Tl2CsScF6 (I4/m), P = 4 GPa / r²SCAN0 / calculated smallest direct gap: 6.087 eV
ZrRuN2 (R-3m), [0001]–[1-100] shear strain: +3.6% / BLYP / lowest optical phonon at the zone centre (negative if imaginary): -43.07 cm⁻¹
VNbO4 (Pmma), ferromagnetic (010) sheets with alternating magnetization / PBE+U / net magnetic moment: 0.0 μB/atom
tetragonal barium titanate (P4mm), [001] axis strained uniaxially by +0.5% / TPSS (remark: doubtful) / hole mass (harmonic mean over directions): 1.263 m_e
ordered W0.75Mo0.25O3 (I4mm), -3% biaxial (001) strain at constant perpendicular cell length / PET-OMAD-S (machine-learned potential) / energy relative to the unstrained cell: 40.22 meV/atom / mean in-plane stress, positive in tension: -16.02 GPa
wurtzite cadmium telluride / GGA-PBE / mean electron effective mass: 0.06 m_e; vs observed: CdTe (F-43m): electron mass 0.11 m_e (density-of-states)
Ga2NP (P3m1), biaxially strained by -3% in the (0001) plane / r²SCAN+rVV10 / density of states at the Fermi level: 0.103 states/eV per atom
Li5InP (P4/mmm) / GGA-PBE / bulk modulus: 28 GPa
TaVC2 (P4/mmm) / PW91 / volume: 10 Å³/atom
Li4CoCuIn2 (R3m) / GGA-PBEsol / volume: 15 Å³/atom
InBAsSb (R3m) / revPBE / volume: 24 Å³/atom
B2 AuCd / r²SCAN / volume: 19 Å³/atom; vs observed: volume 18.30 Å³/atom (diffraction)